crystal  space group  system  functional  electron affinity [eV]  experiment
rock-salt SrTe  Fm-3m  (110) surface, 11.9 Å film  DFT (PBE)  2.60  SrTe (Fm-3m): electron affinity = 2.4 eV (temperature dependence of conductivity and thermionic emission)